At the HSE06+D3 level, Bi2Ge3O9 in P63/m shows a calculated minimum direct band gap of 4.60 eV, a mass per unit volume of 6.31 g/cm³ and a decomposition energy ΔEd (compound minus competing phases) of 34 meV per atom.
Measurements on ZnGa2Se4 (I-4) find a band gap of 2.47 eV (powder, 295 K, diffuse reflectance) and a density of 5.21 g/cm³ (defect chalcopyrite, structure uncertain). According to HSE06, defect chalcopyrite ZnGa2Se4 has a calculated minimum direct band gap of 2.49 eV, a mass per unit volume of 5.04 g/cm³ and a decomposition energy ΔEd (compound minus competing phases) of -26 meV per atom.
At the HSE06 level, Gd3GaO6 in Cmc21, No. 36 shows a calculated minimum direct band gap of 5.43 eV.
At the r²SCAN+rVV10 level, Cd5Se4S in R3m, No. 160 shows a calculated minimum direct band gap of 1.03 eV.
At the HSE06 level, Ga2GeO5 in I41/amd, No. 141 shows a calculated minimum direct band gap of 4.32 eV.
At the HSE06 level, CuGaTeS in Cc, No. 9 shows a calculated minimum direct band gap of 1.63 eV and a calculated Eg^SOC of 1.55 eV.
According to HSE06, CuMg2InSe4 in I-4 has a calculated minimum direct band gap of 1.89 eV.
At the HSE06 level, ZnBe2S3 in Fdd2 shows a calculated minimum direct band gap of 4.10 eV.